CaSi2 (Cmmm) by r2SCAN => volume 21 Å³/atom; vs experimental value: CaSi2 (P-3m1): volume = 22.25 Å³/atom (diffraction)